HfZrSnS6 (R3) (under an applied pressure of 0.5 GPa) was studied in r2SCAN+D3(BJ), where its length of lattice vector a equals 6.329 Å, its c-axis length equals 17.55 Å, its mass per unit volume equals 4.753 g cm⁻³, its mean distance to the closest neighbouring atom equals 2.551 Å, its shortest Sn–neighbor distance in the first coordination shell equals 2.565 Å and its largest Sn–ligand distance in the first coordination shell equals 2.565 Å.
Mg2SrWO6 (C2/m) was studied in LDA, where its formation energy per atom equals -2.90 eV/atom.
Within LAK, Pb4CdS3Se2 (R3m) is found to have an orientationally averaged effective hole mass (harmonic average) of 0.271 m0.
Within r²SCAN, Zr2TiAuN (P4/mmm) (same cell size and shape as Zr2VAuN) is found to have a density of states N(E) averaged over approximately EF ± 0.2 eV of 0.523 states/eV per atom, a spin polarisation in the vicinity of the Fermi level of 8.28 % and a highest spin moment of any atom of 0.515 μ_B.
Within HSE, Pd2B (Pnnm) is found to have a density of states N(E) averaged over approximately EF ± 0.4 eV of 0.208 states/eV per atom.
HfZrZnGa (F222) was studied in r²SCAN, where its average volume per atom equals 18.1 Å^3/atom.
Rb2CsTcO4 (I-4) was studied in r²SCAN (remark: without LO-TO splitting), where its top zone-centre optical mode equals 799 cm⁻¹.
In3B2P2Sb3 (R3m) was studied in HSE, where its average volume per atom equals 24.5 Å^3/atom.
Within TM, Lu2RuNi3 (R-3m) (ε_biax = -3.6% in the (10-10) plane) is found to have a density of states N(E) averaged over approximately EF ± 0.2 eV of 0.928 states/eV per atom.
PbTe2 (Pnnm) was studied in GGA-PBEsol, where its average volume per atom equals 37.7 Å^3/atom.
Be2PN3 (Cmc21) (uniaxial strain ε = +1.5% along [001]) was studied in r²SCAN (remark: without LO-TO splitting), where its top zone-centre optical mode equals 1020 cm⁻¹.
ZnPdPtSi2 (C2) was studied in LDA (remark: doubtful: it includes the strain energy of another functional's geometry), where its alloy formation enthalpy from the C2/m parent compounds ZnPt2Si2 and ZnPd2Si2 equals -6.490 meV atom⁻¹.
Within evGW0@r2SCAN, Zn5CdTe6 (P31m) is found to have a computed bandgap of 2.45 eV.
SrSnTe2 (Cm) was studied in PET-OMAD-S (machine-learned potential), where its formation energy per atom equals -1.00 eV/atom.
ordered Hg0.4Cd0.6S0.4Te0.6 (R3m) was studied in SCAN+rVV10 (remark: doubtful: it includes the strain energy of another functional's geometry), where its formation energy per atom equals -0.35 eV/atom.
Within r²SCAN, Sc2S2O6ClF (Pm) is found to have an average volume per atom of 16.1 Å^3/atom.
Within r2SCAN+D3(BJ), Ba4MgSe5 (R-3m) is found to have a computed bandgap of 2.22 eV.
Within GGA-PBEsol, La3ZnAl3Si2 (P-62m) is found to have a lowest ω_opt(Γ) (< 0 if imaginary) of 79.73 cm⁻¹, a ρph(300 K) in the ab plane of 67.23 μΩ cm, a ρph(300 K) along c of 85.17 μΩ cm, a λe-ph of 0.371 and a mean free path of electrons at 300 K of 5.047 nm.
Within HSE, hexagonal ZnS (+3% [0001]/[11-20] shear strain) is found to have a computed smallest valence-to-conduction band gap at the same k-point of 3.416 eV. In the lab, unstrained ZnS (2H, P63mc) shows a band gap of 3.91 eV (2 K, gap at Gamma).
KNa2As (Pmmn) was studied in LDA, where its formation energy per atom equals -0.41 eV/atom.
Within r²SCAN, LiOsF6 (R-3) is found to have a lowest ω_opt(Γ) (< 0 if imaginary) of 102.6 cm⁻¹.
Within mBEEF, Ta2WIr (Fm-3m) is found to have a density of states N(E) averaged over approximately EF ± 0.2 eV of 0.651 states/eV per atom and an average vF of 4.893 10⁵ m/s.
Within GGA-PBEsol, HfNb2TaC4 (Pmmm) is found to have a room-temperature resistivity of 20.9 μΩ cm.
Within PET-OMat-S (machine-learned potential), ordered Sn0.5Ge0.5S0.25Te0.75 (R3m) (ε_biax = +3% in the (0001) plane) is found to have an average volume per atom of 29.5 Å^3/atom.
ordered BiSbSTe1.5Se0.5 (Cm) was studied in TASK, where its computed bandgap equals 1.00 eV.
Ba2TiS2Te2 (I4/mmm) was studied in HSE, where its density of states N(E) averaged over approximately EF ± 0.2 eV equals 0.027 states/eV per atom.
Sc3Zn2In (P4/mmm) was studied in HSEsol, where its computed bandgap equals 0.00 eV.
Within r²SCAN, HgGeF6 (R-3) is found to have a computed smallest valence-to-conduction band gap at the same k-point of 3.534 eV.
Sr2GeO4 (Ama2) was studied in rigid-ion Morse (force field), where its average volume per atom equals 16.2 Å^3/atom.
Within r²SCAN, LiCaN (Pnma) is found to have a mass per unit volume of 2.372 g cm⁻³, a mean distance to the closest neighbouring atom of 2.195 Å, a length of lattice vector a of 8.491 Å, a unit-cell edge length b of 3.649 Å, a c-axis length of 5.515 Å and a mean Ca-site bond distance (CN = 4) of 2.466 Å. In experiments on it, a = 8.493, b = 3.682, c = 5.55 Å (powder X-ray diffraction, on the paper's own axes).
Na2AgBr3 (I4/mmm) was studied in r²SCAN, where its length of lattice vector a equals 4.158 Å, its c-axis length equals 17.66 Å, its mass per unit volume equals 4.281 g cm⁻³, its mean distance to the closest neighbouring atom equals 2.914 Å and its mean interatomic distance between bromine and its 6 nearest neighbouring atoms equals 2.941 Å.
CrO2 (Pa-3) was studied in r²SCAN, where its mass per unit volume equals 5.323 g cm⁻³, its mean distance to the closest neighbouring atom equals 1.931 Å, its length of lattice vector a equals 4.715 Å and its mean O-site bond distance (CN = 4) equals 2.050 Å. Experimentally, CrO2 (P42/mnm) has a density of 4.8 g/cm³ (powder).